* Zr4SnSe10 (space group C2/m): HSE06+D3 theoretical band gap 0.91 eV
* LaPtAuSi2 (space group P4/nmm), (100) surface, 10.8 Å film: HISS+SOC D(E) averaged from about 0.2 eV below to about 0.2 eV above E_F 0.369 states/eV per atom
* La5CoAu2 (space group Pbam), (010) surface, 12.4 Å film: hybrid DFT (HSE06) work function Φ 2.58 eV
* NbWMo2Se8 (space group Cm), Se_Mo^{0} (site 2 of 2), 24-atom cell: r2SCAN+rVV10 avg. 1NN radial relaxation around the defect (+ outward, − inward) 0.108 Å, largest host-atom relaxation distance 0.185 Å
* Zr4I4Br3Cl (space group P1): r2SCAN+D3(BJ) V/N 29.5 Å³/atom
* Ba3ScHf2O9 (space group P-3m1), V_O^{0} (next to 1 Hf and 1 Sc), 30-atom cell: DFT (PBEsol) D(E) averaged from about 0.4 eV below to about 0.4 eV above E_F 0.000 states/eV per atom
* Pt4S3Se3Te2 (space group P1), Sb_Te (site 1 of 2), 1 in 4: HSE06+D3(BJ) D(E) averaged from about 0.4 eV below to about 0.4 eV above E_F 0.191 states/eV per atom
* Ga2TeS, Zn substituting for Ga (next to 1 Ga, 1 S and 2 Te) in a sheet, 1 in 16: GAM (remark: doubtful) electron affinity χ 5.05 eV
* Pt5GaP (space group P4/mmm), Pt_i^{0}, 28-atom cell, from the pure elements: MS-PBEl (remark: doubtful: it includes the strain energy of another functional's geometry) defect formation energy 2.91 eV
* W3Mo3Al2 (space group R32), (10-10) surface, 6.0 Å film: HISS work function Φ 4.41 eV
* Ti5Ru4Al (space group P4/mmm): MGGAC D(E) averaged from about 0.2 eV below to about 0.2 eV above E_F 0.458 states/eV per atom
* Yb7Au3 (space group P6_3mc): DFT (r2SCAN) lattice constant a 10.14 Å, unit-cell parameter c 6.382 Å; vs experiment: a = 10.372, c = 6.514 Å (diffraction)
* orthorhombic BeSiN2 (space group Pna2_1), (010) surface, 14.4 Å film: DFT (PBEsol) electron affinity χ 3.06 eV
* La2Pt2Si3Ge (space group Amm2): DFT (r2SCAN) mean Si–neighbor distance (3 nearest neighbors) 2.459 Å
* MoPt3 (space group Pmmm), (110) surface, 9.0 Å film: r2SCAN+SOC (remark: doubtful: it includes the strain energy of another functional's geometry) surface energy per unit area 1.90 J/m^2
* Ti3Sn (space group Pm-3m), Ge substituting for Sn, 1 in 8: r2SCAN+D3(BJ)-ATM D(E) averaged from about 0.4 eV below to about 0.4 eV above E_F 1.296 states/eV per atom
* HfV2MoO6 (space group R3): DFT (PBEsol) V/N 10.5 Å³/atom
* SrNbIr (space group P4/nmm), (100) surface, 9.1 Å film: DFT (r2SCAN) D(E) averaged from about 0.2 eV below to about 0.2 eV above E_F 1.100 states/eV per atom
* LaTi2Rh2 (space group I4/mmm), La_Ti^{0}, 25-atom cell, from the pure elements: r2SCAN+SOC (remark: doubtful: it includes the strain energy of another functional's geometry) defect formation energy 1.40 eV
* InGa3P2As2 (space group Amm2), V_Ga^{0} (site 1 of 2), 32-atom cell: hybrid DFT (HSE06) theoretical max. energy gap near E_F 1.170 eV, theoretical energy gap between occupied and unoccupied states 0.000 eV
* Pd2Zn3Al2 (space group C2/m), (100) surface, 8.7 Å film: DFT (LDA) (remark: doubtful: it includes the strain energy of another functional's geometry) surface energy per unit area 1.70 J/m^2
* ordered Sn0.0625Ge0.875Si0.0625 (space group R3m), Cu_i^{0}, 48-atom cell: optPBE-vdW theoretical energy gap between occupied and unoccupied states 0.000 eV
* ScAuGa (space group P-62m), Zn_Ga, 11.1% Zn: DFT (r2SCAN) lattice constant a 7.325 Å, unit-cell parameter c 3.512 Å, ⟨d⟩ from the doped site to its 4 NNs 2.680 Å, ΔV_atom/V_atom -0.295 %
* La3Ag2Zn, (110)-oriented slab, about 11 Å thick ({110} on the underlying cubic axes): PBEsol+D3(BJ)-ATM D(E) averaged from about 0.2 eV below to about 0.2 eV above E_F 1.050 states/eV per atom